Computed values

At the rMS-RPBEl level, Au2ScLaO6 in #10 (remark: doubtful: it includes the strain energy of another functional's geometry) shows a formation energy of -1.6 eV per atom.

At the PET-OMat-S (machine-learned potential) level, Co3Mo in #221 shows a formation energy of 0.0 eV per atom. Experimentally, Co3Mo (P63/mmc) has a formation enthalpy of -21.2 kJ/mol, or -0.05493 eV/atom (298 K, solid-electrolyte emf data).

At the r2SCAN+SOC level, SnCdCu2Se2Te2 in #42 shows a formation energy of -0.3 eV per atom.

At the PET-OMAD-S (machine-learned potential) level, Bi2SnHg in #122 shows a formation energy of 0.1 eV per atom.

According to AM05, Cu3Ni2Zn in #191 has a formation energy of 0.1 eV per atom.

According to optB86b-vdW, Na4H4TeS3 in #1 (remark: doubtful: it includes the strain energy of another functional's geometry) has a formation energy of -0.5 eV per atom.

At the optB86b-vdW level, BiAg5Ba2Se2S4 in #12 (remark: doubtful: it includes the strain energy of another functional's geometry) shows a formation energy of -0.8 eV per atom.

According to AM05, ZrSeH2 in #160 has a formation energy of -0.8 eV per atom.